tetragonal Ba₂As (I4/mmm, #139) by r2SCAN+rVV10 -> mass per unit volume 5.23 g/cc, decomposition energy ΔEd (compound minus competing phases) 65 meV/atom, DOS at EF 0.49 per eV per atom
orthorhombic NaMgSiF₇ (Imma, #74) by G0W0 with the Bethe-Salpeter equation (from r2SCAN) -> calculated optical energy gap from BSE on top of G0W0 11.22 eV, lowest direct exciton energy (G0W0+BSE) 11.23 eV, calculated Eb of the optical-gap exciton 1.99 eV
triclinic AgFeO(SeO₃) (P1, #1) by r2SCAN+U+rVV10 -> maximum atomic magnetic moment μ_max 4.03 μ_B, μ_0M_s 0.00 T, E(lowest non-FM order) − E(FM) -41 meV per magnetic atom
Cr3SnC (Pm-3m) by r2SCAN -> mass per unit volume 7.01 g/cc, cohesive energy per atom 4.21 eV atom⁻¹, DOS at EF 0.558 per eV per atom
monoclinic Ti₅MoC₆ (C2/m, #12) by r2SCAN -> magnetic moment per atom 0.0 μB per atom
Mg11V5O16 (Pm) by r2SCAN+U -> spin-spiral energy gain over the lowest collinear state 5.7 meV per magnetic atom, spin-spiral twist rate q 422 ° per nm, spin-spiral wavelength λ 9 angstrom, angle away from parallel or antiparallel alignment for the spiral's nearest rotating spins 83 °
tetragonal Mn₄PdPt₃(110) slab (I4/mmm, #139) by r2SCAN+rVV10 -> surface energy γ 2.3 J m⁻²
CdTe (Pa-3) by HSE06+D3 -> calculated band gap Eg 0.9 eV [experiment: CdTe (F-43m): band gap = 1.51 eV (single crystal, 300 K, optical absorption)]
monoclinic Tl₈In₆Se₁₁ (Cm, #8) by HSE06+D3 -> calculated smallest direct band-gap energy Eg,dir 1.35 eV, calculated E_gap with SO coupling 1.21 eV, mass per unit volume 7.20 g/cc, decomposition energy ΔEd (compound minus competing phases) 40 meV/atom
ScMn4Ga8 (I4/mmm) by r2SCAN -> shear modulus of elasticity 54 GPa, Young modulus 135 GPa
tetragonal Fe₇OsPt₈ (I4/mmm, #139) by r2SCAN -> bulk modulus 225 GPa
monoclinic Cr₆Pt (C2/m, #12) by r2SCAN -> E_f -0.1 eV atom⁻¹